DFT results

intermetallic YCu<sub>2</sub> (space group Imma, No. 74) by HSE06+D3 → incompressibility 93 GPa
alunite (KAl<sub>3</sub>S<sub>2</sub>O<sub>14</sub>H<sub>6</sub>) by RPBE → incompressibility 36 GPa
matlockite-type PbBrF by HSEsol, Reuss's bound, as under hydrostatic pressure → incompressibility 42 GPa
CsCl-type TlBr (space group Pm-3m) by rVV10 → incompressibility 27 GPa [experimental value: bulk modulus 22.4 GPa]
iron vanadium oxide FeV<sub>2</sub>O<sub>4</sub> (space group Fd-3m, No. 227) by HSEsol, Reuss's bound, as under hydrostatic pressure → incompressibility 173 GPa
barium zinc fluoride BaZnF<sub>4</sub> (space group Cmc2<sub>1</sub>, No. 36) by r2SCAN, Reuss's bound at 300 K → incompressibility 56 GPa
L12 Ni<sub>3</sub>Fe (space group Pm-3m, No. 221) by optB86b-vdW → incompressibility 210 GPa
lithium fluoride LiF by rVV10 → incompressibility 74 GPa [experimental value: bulk modulus 67.1 GPa (rocksalt, 293 K)]
B2 AgMg (space group Pm-3m, No. 221) by r2SCANh → incompressibility 70 GPa [experimental value: bulk modulus 66 GPa]
tetragonal spinel Mn<sub>3</sub>O<sub>4</sub> by r2SCAN+D3 (remark: D3 may have made this false) → incompressibility 147 GPa [experimental value: bulk modulus 132.6 GPa (synchrotron X-ray diffraction to 7.2 GPa)]
alpha-NiS (space group P6<sub>3</sub>/mmc, No. 194) by r2SCAN, Reuss's bound at 300 K → incompressibility 108 GPa [experimental value: bulk modulus 156 GPa (NiAs type, diamond-anvil powder XRD)]
rock-salt VN by HSE06+D3 → incompressibility 290 GPa [experimental value: VN (Fm-3m): bulk modulus 267.7 GPa (film, from elastic constants measured by line-focus acoustic microscopy)]
delafossite CoPdO2 (space group R-3m) by PET-MAD, Reuss's bound at 300 K, on a structure that the potential relaxed and DFT didn't → incompressibility 214 GPa [experimental value: bulk modulus 224 GPa (3-layer polytype, powder, high-pressure XRD to 10 GPa)]
K2Mg(CO3)2 (space group R-3m) by revTPSS, Reuss's bound, as under hydrostatic pressure → incompressibility 42 GPa [experimental value: bulk modulus 57 GPa (single crystal, synchrotron single-crystal XRD in a diamond-anvil cell)]
η-Ni<sub>3</sub>Ti by HSE06 → incompressibility 213 GPa
hcp Ho (space group P6<sub>3</sub>/mmc, No. 194) by revPBE+D3 → incompressibility 43 GPa [experimental value: bulk modulus 42 GPa (hcp, equation of state fit)]
Ge by optB88-vdW → incompressibility 59 GPa [experimental value: bulk modulus 75 GPa (diamond, 300 K)]
alpha-Sn (space group Fd-3m, No. 227) by rVV10 → incompressibility 35 GPa [experimental value: bulk modulus 42.6 GPa (α (diamond cubic))]
MgCaSiO<sub>4</sub> olivine by HSEsol → incompressibility 114 GPa [experimental value: bulk modulus 113.4 GPa (monticellite, 298 K)]
Ni<sub>2</sub>LuB<sub>2</sub>C (space group I4/mmm, No. 139) by revPBE+D3 → incompressibility 203 GPa
hexagonal La<sub>2</sub>O<sub>3</sub> by optB88-vdW → incompressibility 119 GPa [experimental value: bulk modulus 113 GPa (A-type hexagonal)]
Cr<sub>2</sub>Ca<sub>3</sub>Si<sub>3</sub>O<sub>12</sub> (space group Ia-3d, No. 230) by optB88-vdW → incompressibility 153 GPa [experimental value: bulk modulus 164.2 GPa (polycrystal, 300 K, X-ray compression)]
barium manganese fluoride BaMnF<sub>4</sub> (space group Cmc2<sub>1</sub>, No. 36) by MS2 → incompressibility 57 GPa
monoclinic LaPO<sub>4</sub> by B3LYP → incompressibility 106 GPa [experimental value: bulk modulus 125 GPa (single crystal, high-pressure single-crystal X-ray diffraction)]